HgSO4 (Pmn21)
functional: GGA-PBEsol
volume: 12.8 Å³/atom
observed: volume 12.65 Å³/atom (diffraction)

ordered Ta0.5Nb0.5S2 (No. 10)
functional: r2SCAN+D3(BJ)
volume: 19.4 Å³/atom

CdSb (Pbca)
functional: GGA-PBEsol
volume: 28.7 Å³/atom
observed: volume 28.46 Å³/atom (diffraction)

AuSn3 (P4/mmm)
functional: GGA-PBEsol
volume: 25.5 Å³/atom

Bi1 Sb1 Te3 (No. 12)
functional: MACE-MPA-0 (machine-learned potential)
volume: 35.7 Å³/atom

ordered Hg0.5Zn0.5Se0.5S0.5 (No. 160)
functional: LDA
volume: 22.7 Å³/atom

Hf1 Te2 (No. 164)
functional: PBE+D3(BJ)
volume: 28.4 Å³/atom

SnSi3C4 (P3m1)
functional: GGA-PBEsol
volume: 11.7 Å³/atom

Al3 B1 Ga5 N12 Sc3 (No. 157)
functional: r²SCAN
volume: 11.3 Å³/atom

Fe1 Mg1 O2 (No. 166)
functional: GGA-PBEsol
volume: 9.4 Å³/atom

Co3 Cu1 (No. 221)
functional: RPBE
volume: 11.5 Å³/atom

K2 O1 S3 Y2 (No. 6)
functional: GGA-PBEsol
volume: 23.3 Å³/atom